Calculated properties

DD-r2SCANH predicts that Br3 Cl1 Cs2 Hg1 (space group Immm) has a calculated energy gap of 3.38 eV.
HSE12 gives Al1 Mg2 Zr2 (space group I4/mmm) a calculated energy gap of 0.00 eV.
DFT (PBEsol) predicts that Pd1 Si1 Ti1 (space group P-6m2) (fixed ScPdSi cell) has a calculated energy gap of 0.00 eV.
r2SCAN meta-GGA gives Cd2 In3 O8 Sc1 (space group R-3m) a calculated energy gap of 2.00 eV.
PBEsol+SOC gives Al1 Co1 Ni1 Ti1 (space group F-43m) a calculated energy gap of 0.00 eV.
LMBJ gives Al1 B1 N1 P1 (space group Pmc21) (+3% (001) biaxial strain) a calculated energy gap of 1.08 eV.
HISS predicts that Mo4SSe5Te2 (space group Pm) has a calculated energy gap of 1.18 eV.
DFT-LDA gives Mg2Cd4SeTe5 (space group P3m1) a calculated energy gap of 0.65 eV.
PBEsol0 predicts that Ag1 Cs3 F4 (space group Immm) has a calculated energy gap of 4.72 eV.
PBEsol+D3 gives fluorite-type barium dibromide a calculated energy gap of 4.56 eV.
r2SCAN meta-GGA predicts that Hg1 Se1 Sn1 Te1 (space group Cm) has a calculated energy gap of 0.47 eV.
In experiments on MnGe (P213), the band gap is 0 eV (a metal, no gap). HSE06 hybrid DFT predicts that MnGe (space group P213) has a calculated energy gap of 0.00 eV.
As measured, unstrained SnS2 (P-3m1) has a band gap of 2.28 eV (single crystal, XPS and inverse photoemission). N12-SX gives SnS2 (stannic sulfide) (space group R-3m) (+0.8% (0001) biaxial strain) a calculated energy gap of 2.25 eV.
HSE06 hybrid DFT gives MoRu3 (space group I4/mmm) a calculated energy gap of 0.00 eV.
DFT (PBEsol) predicts that Ag2 Ga2 S1 Se3 (space group C2) has a calculated energy gap of 0.46 eV.
OFR2 gives Mo3 Ru4 V1 (space group P-6m2) a calculated energy gap of 0.00 eV.